Computed values

- RhNbGe (Pnma): r²SCAN density 9.66 g/cm³, energy above competing phases -114 meV/atom, cohesive energy 5.92 eV/atom, states at Fermi level 0.20 per eV per atom
- PdYSi3 (I4mm): isotropic Eliashberg theory in r2SCAN superconducting temperature by isotropic Eliashberg theory 7.0 K
- KCrSnS4 (P2/m): r²SCAN density 3.22 g/cm³, cohesive energy 3.78 eV/atom; vs experimental value: KCrSnS4 (trigonal): density 3.06 g/cm³ (115 K, calculated from X-ray cell)
- Na2Te4O11 (Imm2): r²SCAN volume 16.1 Å³ per atom
- TaInS2 (P63/mmc): vdW-DF-cx density 7.30 g/cm³, states at Fermi level 0.369 per eV per atom
- HAsO2 (P21/c): HSE calculated band gap 5.02 eV
- C49 ZrSi2: r²SCAN density 4.88 g/cm³, energy above competing phases -4 meV/atom, states at Fermi level 0.22 per eV per atom; vs experimental value: density 4880 kg/m³ (orthorhombic)
- SrAl4O7 (C2/c): r²SCAN holes' distance to the next band at their edge 0.75 eV, electrons' least distance to the next band, among the states near their edge 2.40 eV, holes' least distance to the next band, among the states near their edge 0.67 eV, distance from the electrons' edge to the other spin's 0.00 eV, distance from the holes' edge to the other spin's 0.00 eV
- AlInK2F8 (P1): r²SCAN static dielectric constant 5.9
- fluorite-type Al2Cu: r²SCAN magnetic moment 0.00 μB per atom
- Li4RuH5 (I4/m): r²SCAN phonon-limited resistivity at 300 K along the best direction 6.58 μΩ cm
- Li3Ge4Br11 (C2/m): HSE calculated band gap 3.29 eV
- TlPSe2S (Cmmm): HSE calculated least direct gap 1.79 eV
- Na4BaP2 (R-3m): r2SCAN+rVV10 volume 25.0 Å³ per atom
- Bi3TeBr7 (P3m1): HSE06+D3 calculated least direct gap 3.02 eV, density 5.87 g/cm³, energy above competing phases 17 meV/atom
- chalcostibite CuSbS2 (Pnma): r²SCAN volume 21.0 Å³ per atom; vs experimental value: volume 20.69 Å³/atom (diffraction)